- Ba₃Au₂Al₉ (Immm, No. 71): DFT-r2SCAN formation energy -0.34 eV per atom
- CrCoIr₂ (Cmcm, No. 63): DFT-r2SCAN mean Bader charge (Cr) 1.03 e, mean Bader charge (Co) 0.36 e, mean Bader charge (Ir) -0.70 e
- C₄H₁₃NO₆P₂Zn (P1̄, No. 2): r²SCAN+rVV10 volume 8.9 Å³ per atom; vs measured: volume 9.31 Å³/atom (130 K, diffraction)
- Sc₄Mg (I4/mmm, No. 139): DFT-r2SCAN bulk modulus 53 GPa